{"compound": "Hf3Zr2VN6", "space_group": "P3m1", "system": "+1% biaxial strain in the (0001) plane", "method": "DFT-r2SCAN", "calculated band gap E_g [eV]": 0.00}
{"compound": "Hf4PtGa", "space_group": "I422", "method": "DFT-PBEsol", "cell volume per atom [Å³ per atom]": 19.1}
{"compound": "Bi2RuFeO6", "space_group": "P4/mmm", "method": "DFT-HSE06", "magnetic moment per atom [μ_B/atom]": 0.62}
{"compound": "In2Al2NAs3", "space_group": "Amm2", "system": "+6.75% shear strain between [100] and [001]", "method": "DFT-r2SCAN", "strain-induced change in total energy [meV/atom]": 13.01, "shear component of the stress tensor [GPa]": 2.863}
{"compound": "Mg4ZnCdSe6", "space_group": "C2", "method": "DFT-HSE06", "density [g cm⁻³]": 5.033, "mean nearest-neighbour (NN) spacing [Å]": 2.703, "unit-cell edge length a [Å]": 6.716, "cell parameter along the b axis [Å]": 11.62, "c-axis lattice parameter [Å]": 6.722, "cell angle beta (conventional cell) [deg]": 109.6}
{"compound": "Rb2ZnSnTe4", "space_group": "I-42m", "system": "-0.5% uniaxial strain along [001]", "method": "sX-LDA", "calculated minimum vertical band gap [eV]": 1.534, "direction-averaged hole mass m_h (harmonic mean) [m_e]": 0.688}
{"compound": "ordered Sn0.5Ge0.5S2", "space_group": "P-42c", "method": "DFT-PBEsol", "remark": "without LO-TO splitting", "maximum zone-center phonon frequency (no LO-TO splitting) [cm⁻¹]": 407}
{"compound": "ordered Mg0.5Hg0.5GeP2", "space_group": "I-4", "system": "+1.2% uniaxial strain along [001]", "method": "DFT-HSE06", "calculated band gap E_g [eV]": 1.90}
{"compound": "CeAu4ZnGa", "space_group": "P4/nmm", "method": "DFT-PBEsol", "D(E) averaged from about 0.4 eV below to about 0.4 eV above E_F [states/eV per atom]": 1.577, "degree of spin polarisation around E_F [%]": 38.07, "highest spin moment of any atom [μB]": 0.442, "energy relative to the I-4m2 ordering [meV/atom]": -1.208}
{"compound": "Ni4Co2AuIn3", "space_group": "Pm", "system": "+1.5% biaxial strain in the (001) plane", "method": "DFT-HSE06", "magnetic moment per atom [μ_B/atom]": 0.63}
{"compound": "gamma-gallium selenide", "space_group": "R3m", "system": "+1.5% uniaxial strain along [11-20], other dimensions held", "experimental value": "unstrained GaSe (R3m): band gap 2.01 eV (295 K, photoluminescence peak)", "method": "DFT (LDA)", "calculated band gap E_g [eV]": 0.65}
{"compound": "Mg2ZnTe3", "space_group": "Immm", "method": "DFT (LDA)", "D(E) averaged from about 0.2 eV below to about 0.2 eV above E_F [states/eV per atom]": 0.289}
{"compound": "CeNF", "space_group": "R-3m", "system": "on the lattice of ThNF", "method": "DFT-r2SCAN", "C13 [GPa]": 40.93, "C33 [GPa]": 68.32, "C44 [GPa]": 56.85, "VRH Poisson's ratio": 0.222, "polycrystalline longitudinal sound velocity [km s⁻¹]": 4.452, "transverse sound velocity v_t of the polycrystalline aggregate [km s⁻¹]": 2.661}
{"compound": "SrSnSe2", "space_group": "Cm", "method": "DFT-r2SCAN", "smallest separation between any tin atom and another atom [Å]": 2.792}
{"compound": "Fe4Co6NiPd5", "space_group": "P-1", "method": "BEEF-vdW", "magnetic moment per atom [μ_B/atom]": 1.45}
{"compound": "Sr4Sb2O", "space_group": "I4mm", "method": "DFT-r2SCAN", "electron band mass [m_e]": 0.24}
{"compound": "ZnVO3", "space_group": "C2/c", "system": "spins alternating (001) planes", "method": "DFT-r2SCAN", "remark": "doubtful: the average over energy may be far from the value at the Fermi level itself, and can even change the other way", "D(E) averaged from about 0.4 eV below to about 0.4 eV above E_F [states/eV per atom]": 0.285}
{"compound": "Cr2AuSe4", "space_group": "Fd-3m", "system": "spins up-up-down-down", "method": "MVS", "magnetic moment per atom [μ_B/atom]": 0.00}
{"compound": "In5PAs4", "space_group": "I4/mmm", "method": "PET-OMat-S (machine-learned potential)", "frequency of the lowest Γ-point optical mode (negative values denote imaginary frequencies) [cm⁻¹]": -27.38}
{"compound": "AgPbSeF", "space_group": "P4/nmm", "method": "DFT-PBEsol", "cell volume per atom [Å³ per atom]": 19.5}
{"compound": "FeCo3Pt", "space_group": "P2_1/m", "system": "at 8 GPa", "method": "DFT-r2SCAN", "cell volume per atom [Å³ per atom]": 11.7}
{"compound": "NiAg3", "space_group": "I4/mmm", "method": "rMS-RPBEl", "remark": "doubtful: the average over energy may be far from the value at the Fermi level itself, and can even change the other way", "D(E) averaged from about 0.2 eV below to about 0.2 eV above E_F [states/eV per atom]": 0.522}
{"compound": "BaAgAl2", "space_group": "R-3m", "method": "vdW-DF-C09", "formation enthalpy [eV/atom]": -0.24}
{"compound": "RePt5", "space_group": "P-62m", "method": "SCAN", "calculated band gap E_g [eV]": 0.00}
{"compound": "YbPtAs", "space_group": "P-62m", "system": "at 6 GPa", "method": "DFT-PBEsol", "cell volume per atom [Å³ per atom]": 17.4}
{"compound": "carbon tetrafluoride phase II", "system": "at 8 GPa", "method": "PBEsol+D3(BJ)", "remark": "doubtful", "direction-averaged hole mass m_h (harmonic mean) [m_e]": 7.950}
{"compound": "α-quartz silica", "space_group": "P3_221", "method": "PBEsol+D3(BJ)", "remark": "doubtful: it includes the strain energy of another functional's geometry", "structural energy difference relative to the P3121 form [meV/atom]": -0.01}
{"compound": "C26H12F6P2S4", "space_group": "P-1", "method": "r²SCANh", "calculated band gap E_g [eV]": 1.71}
{"compound": "Mg3Nb2O8", "space_group": "C2/m", "method": "DFT-r2SCAN", "median of the optical transition energies [eV]": 8.707}
{"compound": "ordered Cs1.5Rb1.5Bi", "space_group": "P3m1", "system": "+0.8% biaxial strain in the (0001) plane", "method": "PET-OMAD-S (machine-learned potential)", "strain-induced change in total energy [meV/atom]": 0.481, "⟨σ_∥⟩ (tension positive) [GPa]": 0.181}
{"compound": "BaBi", "space_group": "P6_3/mmc", "method": "DFT-PBEsol", "remark": "without LO-TO splitting", "maximum zone-center phonon frequency (no LO-TO splitting) [cm⁻¹]": 95}
{"compound": "RhCu2Al4", "space_group": "Cmmm", "system": "+2% biaxial strain in the (001) plane", "method": "DFT-PBEsol", "cell volume per atom [Å³ per atom]": 14.6}